Simulation summary

* Ca3AlAs3 [Pnma, #62], start: r²SCAN: GW (G0W0 from r2SCAN) computed band gap 1.77 eV
* RbVO3 [Pbcm, #57]: HSE06 computed band gap 4.69 eV [experiment: band gap 3.1 eV (powder, 295 K, diffuse reflectance)]